Simulation summary

r2SCAN meta-GGA predicts that Y5Sn3N8 (R-3m) has an E_form of -0.91 eV per atom. HSE06 hybrid DFT gives Sc4BiSe3 (P2/c) (remark: doubtful: it includes the strain energy of another functional's geometry) an E_form of -1.49 eV per atom. DFT-LDA predicts that Fe₅NiPt₄ (P4/mmm) (remark: doubtful: it includes the strain energy of another functional's geometry) has an E_form of -0.06 eV per atom. MS2 gives CaAg2 (P6/mmm) an E_form of -0.20 eV per atom. Experiment gives CaAg2 (Imma) a formation enthalpy of -72 kJ/mol (by solution calorimetry). SevenNet-l3i5 (machine-learned potential) gives F₆GaLu (R3̄) an E_form of -3.45 eV per atom. r2SCAN meta-GGA gives CdAl4Sb4O (R3m) an E_form of -0.48 eV per atom. SevenNet-l3i5 (machine-learned potential) gives CsF₆SnTl (P312) an E_form of -2.54 eV per atom. BLYP gives AlAu₈ (C2/m) (remark: doubtful: it includes the strain energy of another functional's geometry) an E_form of -0.03 eV per atom. PET-OMAD-S (machine-learned potential) predicts that In₄Li₃Mg (P4̄m2) has an E_form of -0.21 eV per atom. r²SCAN+D3(BJ)-ATM predicts that C₁₈H₁₀Cl₂O₂S₂ (P2₁/c) has an E_form of -0.16 eV per atom. MACE-MPA-0 (machine-learned potential) gives Mn₂Ni₂Pt₃ (R3m) an E_form of -0.08 eV per atom. r2SCAN meta-GGA gives GeMg₂S₄ (P3̄m1) an E_form of -1.15 eV per atom. SCAN predicts that I₂Sr (P6₃/mmc) has an E_form of -1.86 eV per atom. As measured, I2Sr (Pbca) has a formation enthalpy of -136.1 kcal/mol (298 K). DFT (PBEsol) predicts that SrCd2Pt (Cmcm) has an E_form of -0.53 eV per atom. r²SCAN+SOC gives Bi₂CaLi₂Na₂ (R3̄m) an E_form of -0.69 eV per atom. MACE-MPA-0 (machine-learned potential) predicts that LaSi₃ (Pm3̄m) has an E_form of -0.16 eV per atom. MS-PBEl gives C₃Si₂ (Imma) (remark: doubtful: it includes the strain energy of another functional's geometry) an E_form of 0.52 eV per atom. PET-OMAD-S (machine-learned potential) predicts that Nb₂Ru (I4/mmm) has an E_form of -0.17 eV per atom. r2SCAN meta-GGA predicts that Mg₈SeTe₇ (Pmm2) has an E_form of -1.10 eV per atom. DFT (PBEsol) predicts that Mg₂Ni (I4/mcm) has an E_form of -0.15 eV per atom. In the lab, Mg2Ni (P6222) shows a formation enthalpy of -39.57 kJ/mol (calorimetry). GAM predicts that Pt2NiSn (P4/mmm) has an E_form of -0.48 eV per atom. HSE06 hybrid DFT gives Hg₂MgTe₄Zn (P4̄m2) an E_form of -0.54 eV per atom. WC predicts that AgAlTe₂ (Amm2) (remark: doubtful: it includes the strain energy of another functional's geometry) has an E_form of -0.13 eV per atom. PET-OMat-S (machine-learned potential) predicts that Al₄Co₃Ru (P4/mmm) has an E_form of -0.61 eV per atom. RPA@r²SCAN gives BGaN₂ (P6̄m2) an E_form of 0.11 eV per atom. MACE-MPA-0 (machine-learned potential) gives As₂NiSrTa (I4̄m2) an E_form of -0.65 eV per atom. SevenNet-l3i5 (machine-learned potential) gives AgIO₂Sr₂ (R3̄m) an E_form of -1.91 eV per atom. HSE06 hybrid DFT predicts that PdRuSb (F4̄3m) has an E_form of -0.20 eV per atom. WC predicts that MoTiSiC3 (P3m1) (remark: doubtful: it includes the strain energy of another functional's geometry) has an E_form of 0.12 eV per atom. PET-OMat-S (machine-learned potential) predicts that Ti3Nb3Pt2 (R32) has an E_form of -0.56 eV per atom. r2SCAN meta-GGA gives Hf₂Ir₃Ni₄ (C2/m) (remark: doubtful: it includes the strain energy of another functional's geometry) an E_form of -0.38 eV per atom. MACE-MPA-0 (machine-learned potential) gives Ca₂Ge₃MgPt₄ (P4̄m2) an E_form of -0.83 eV per atom.